Calculated properties

According to PBEsol, the (010) surface of Ti8Si (C2/m) has a surface energy γ of 2.1 J/m^2.
At the r²SCAN level, Ti16BN15 (Im-3m) (treated as non-magnetic) shows an E_f of -1.9 eV per atom.
At the r²SCAN level, a (210)-oriented surface of ZrZn (Pm-3m) shows a vacuum work function of 3.9 eV.
At the r²SCAN level, LiNiPt2O6 (C2/m) shows a shear elastic modulus of 41 GPa and a tensile modulus of 103 GPa.
At the r²SCAN level, MnPt5Si (P4/mmm) shows a net magnetic moment μ of 0.6 Bohr magnetons per atom.
At the r²SCAN level, Sc3SiS2 (P-3m1) shows a net magnetic moment μ of 0.0 Bohr magnetons per atom.
According to r²SCAN, the neutral O vacancy in PbBiO(AsO4) (C2/m) (oxygen chemical potential at its upper limit) has an E_f of 2.2 eV.
At the r²SCAN level, the (111) surface of V2WRe (Fm-3m) shows a surface energy γ of 3.8 J/m^2.
At the r²SCAN level, CaS2O7 (P21/c) shows a theoretical density of 2.24 g/cc, an energy relative to competing phases of -9 meV/atom and a cohesive energy of 4.71 eV per atom.
At the r²SCAN level, La2InN (P6_3/mmc) shows a theoretical density of 6.55 g/cc, an energy relative to competing phases of 165 meV/atom, a cohesive energy of 4.71 eV per atom and a total DOS at the Fermi energy of 0.59 per eV per atom.
At the r²SCAN+rVV10 level, a (211)-oriented surface of A15 Nb3Pt shows a surface energy γ of 2.9 J/m^2.
According to r²SCAN+U, Sr7PbW16O48 (C2/m) has a theoretical density of 7.25 g/cc and an energy relative to competing phases of 78 meV/atom.
At the r²SCAN level, Sc2TiN3 (P-3m1) shows a proportion of the equilibrium crystal habit covered by {0001} faces of 0.0 %.
According to HSE06, trirutile-type magnesium tantalate has a calculated Eg of 4.5 eV. In the lab, it shows an optical gap of 4.28 eV (at an unstated temperature, from the absorption edge in transmission, on a single crystal).
According to r²SCAN, BeHfTe (Cmcm) has an E_f of -0.7 eV per atom.
According to revTPSS, Mn3Al4 (I4/mmm) has a calculated Eg of 0.0 eV.
According to r²SCAN+rVV10, a (0001)-oriented surface of tetradymite Bi14Te13S8 (R-3) has a CBM depth below vacuum (semi-local functional) of 4.55 eV and an ionisation potential from a semi-local functional of 4.97 eV.
At the r²SCAN level, Cu4Si (I4/m) shows a compression modulus of 165 GPa.
At the r²SCAN+rVV10 level, CaMgTl (Pnma) shows an E_f of -0.4 eV per atom.
At the r²SCAN+U+rVV10 level, SnVO4 (I4_1md) shows a cell volume per atom of 11 Å3/atom.
At the r²SCAN level, LiHf3N4 (I4/mmm) shows a compression modulus of 243 GPa.
According to r²SCAN+rVV10, half-Heusler lanthanum platinum bismuthide (F-43m) has a cell volume per atom of 27 Å3/atom.
According to r²SCAN, BaCoSi2 (Cmcm) has a largest atomic magnetic moment of 1.36 Bohr magnetons, a saturation magnetization of 0.00 T, an abs(P(EF)) of 0.00 % and an energy by which FM order is favored over the best competing order of -36 meV per magnetic atom.
At the r²SCAN level, TaRhGa (Pnma) shows a theoretical density of 12.67 g/cc, an energy relative to competing phases of 120 meV/atom, a cohesive energy of 5.89 eV per atom and a total DOS at the Fermi energy of 0.58 per eV per atom.
At the r²SCAN+rVV10 level, the neutral Te vacancy in Ac2PtTe (P6_3/mmc) shows a vacancy-induced change in total magnetic moment of 0.00 Bohr magnetons.
At the r²SCAN level, Zn2GeTe4 (I-42m) shows a net magnetic moment μ of 0.0 Bohr magnetons per atom.
At the r²SCAN level, Ir2In5 (C2/c) shows an E_f of -0.3 eV per atom.
According to r²SCAN, Cd2Ir2O7 (Fd-3m) (remark: the magnetic order is undecided) has a net magnetic moment μ of 0.1 Bohr magnetons per atom.
At the RPBE level, the (001) surface of ScPd2 (Fddd) shows a N adsorption energy (RPBE) of 0.65 eV.
According to r²SCAN, the (10-11) surface of WC-type MoN (P-6m2) has an adsorption energy of intact CH4 (r²SCAN) of -0.22 eV.
According to r²SCAN, a (210)-oriented surface of Co2NiGe2 (Pmma) has a surface energy γ of 1.8 J/m^2.
According to HSE06, OsSbTe (P2_1/c) has a calculated minimum direct band gap of 1.95 eV and a calculated energy gap including spin-orbit interaction of 1.49 eV.